r2SCAN+rVV10 gives Cs2PdCl5 (#123) a volume of 31.9 Å³ per atom.
DFT-r2SCAN gives CaCoGeH (#129) a volume of 15.0 Å³ per atom.
DFT-r2SCAN predicts that AlN has a volume of 10.4 Å³ per atom. Experiment gives it a volume of 10.43 Å³/atom (diffraction).
DFT-r2SCAN gives NaAlS2 (#140) an electronic permittivity of 4.25, a lowest optical vibration of 72 cm⁻¹, a highest vibration at Γ, with the longitudinal shift of 506 cm⁻¹ and a frequency of Na in step with its own copies of 123 cm⁻¹.